Simulation summary

## MgPtH (#123)
DFT-PBEsol results
heat of formation: -0.54 eV per atom

## RuOsGe$_3$ (#30)
r²SCAN+rVV10 results
heat of formation: -0.21 eV per atom

## Tl$_2$HgSiTe$_4$ (#121)
r²SCAN+rVV10 results
heat of formation: -0.26 eV per atom

## PdIn (P6/mmm)
DFT-r2SCAN results
heat of formation: -0.55 eV per atom
measured: PdIn (Pm-3m): formation enthalpy -122.8 kJ/mol (powder, 320 K, liquid-tin solution calorimetry)